Simulation summary

DFT (r2SCAN) run on hexagonal diamond Si [P63/mmc], +3% biaxial strain in the (0001) plane finished: energy difference ΔE with respect to the unstrained lattice = 25.88 meV/atom, average of the two in-plane principal stresses (tension taken as positive) = 6.529 GPa
vdW-DF2 run on Pb₂NH [R-3m, #166] finished: formation energy from the elements = 0.4 eV/atom
DFT (PBEsol) run on rhombohedral LiNbO₃ [R3c, #161], at 4 GPa (remark: doubtful) finished: harmonic mean of the directional hole effective masses = 1.747 m0
PET-MAD-S 1.6+D3(BJ) (machine-learned potential) run on rock-salt SrS [Fm-3m], +4.5% biaxial strain in the (111) plane finished: directionally averaged lattice thermal conductivity κ_L at 300 K = 7.882 W/m-K, κ_lat ⊥ c at 300 K = 7.915 W/m-K, lattice contribution to the c-axis thermal conductivity at 300 K = 7.816 W/m-K, isotropic average of the lattice thermal conductivity tensor at 300 K in the absence of isotopic disorder = 7.924 W/m-K
PET-OMAD-S (machine-learned potential) run on LiZnP [F-43m] finished: K_0 = 68 GPa
DFT (PBEsol) run on D022 NbGa₃ (remark: without LO-TO splitting) finished: highest-frequency Γ mode without LO–TO splitting = 251 cm^-1
DFT (PBEsol) run on alpha-LiAlO₂ finished: ρ_calc = 3.401 g/cm3, mean NN distance = 1.962 Å, a-axis lattice constant = 2.803 Å, unit-cell parameter c = 14.19 Å, average distance from the Al site to its 6 nearest neighbors = 1.915 Å [experimental value: density = 3.4 g/cm³ (α, theoretical density), a = 2.799, c = 14.18 Å (α)]
PET-OMAD-S (machine-learned potential) run on B1 NaCl (remark: without LO-TO splitting) finished: highest-frequency Γ mode without LO–TO splitting = 166 cm^-1 [experimental value: NaCl (Fm-3m): highest zone-centre phonon = 164 cm⁻¹ (film, far-infrared transmission)]
DFT (PBEsol) run on zinc-blende CdTe [F-43m] finished: K_0 = 41 GPa [experimental value: bulk modulus = 42.5 GPa (zincblende, ultrasonic)]
GW (G₀W₀@PBE) run on NaN₃ [R-3m, #166], at 10 GPa finished: calculated bandgap = 7.1 eV
WC run on ordered Mg₀.₅Zn₀.₅Te [P-4m2, #115] finished: calculated direct band gap = 1.510 eV
DFT (PBE) run on defect chalcopyrite CdGa2Te4 [I-4] finished: calculated bandgap = 1.1 eV
RPBE run on BaCd [Pm-3m, #221] finished: cell volume per atom = 41 A^3/atom
MACE-MPA-0 (machine-learned potential) run on BN [F-43m, #216], -0.5% biaxial strain in the (001) plane finished: cell volume per atom = 6 A^3/atom [experimental value: unstrained BN (F-43m): volume = 5.91 Å³/atom (diffraction)]
DFT (PBEsol) run on ordered Ge₀.₂₅Si₀.₇₅ [R3m, #160] finished: polycrystalline shear wave velocity = 4.341 km/s, Debye temperature from elastic wave velocities = 521.6 K
DFT (LDA) run on LiAlSi [F-43m], +2% biaxial strain in the (110) plane finished: cell volume per atom = 17 A^3/atom [experimental value: unstrained LiAlSi (F-43m): volume = 17.38 Å³/atom (diffraction)]
r2SCAN+rVV10 run on B₂NAs [P-4m2, #115], +1% biaxial strain in the (001) plane (remark: doubtful: the gap is so narrow that the bands may be crossed or inverted) finished: calculated bandgap = 0.1 eV
DFT (r2SCAN) run on BaGeF₆ [R-3m, #166] finished: a-axis lattice constant = 7.329 Å, unit-cell parameter c = 7.106 Å, ρ_calc = 4.883 g/cm3, mean NN distance = 1.930 Å [experimental value: a = 7.3, c = 7.11 Å (BaSiF6 type), density = 4.56 g/cm³]
DFT (PBE) run on Na2O [Fm-3m] finished: K_0 = 45 GPa [experimental value: bulk modulus = 55.6 GPa (synchrotron powder X-ray diffraction in a diamond anvil cell)]
vdW-DF-cx run on delafossite CuGaO2 [R-3m], at 5 GPa finished: lowest zone-center optical phonon frequency (negative if imaginary) = 113.1 cm^-1
hybrid DFT (HSE06) run on half-Heusler TiCoSb, +1.2% biaxial strain in the (001) plane finished: calculated direct band gap = 2.474 eV
vdW-DF-C09 run on chalcopyrite AgGaTe₂ (remark: doubtful: the gap is so narrow that the bands may be inverted) finished: conduction-band effective mass = 0.03 m0
DFT (PBEsol) run on Ti₂O₃ [P-3m1, #164] finished: K_0 = 61 GPa [experimental value: Ti2O3 (α-Al2O3 type, R-3c): bulk modulus = 206.1 GPa (300 K, isothermal, Hill average of single-crystal constants, ultrasonic pulse)]
DFT (PBEsol) run on vacancy-ordered double perovskite Rb₂SnCl₆ (remark: without LO-TO splitting) finished: highest-frequency Γ mode without LO–TO splitting = 299 cm^-1 [experimental value: highest zone-centre phonon = 318.2 cm⁻¹ (single crystal, 295 K, Raman)]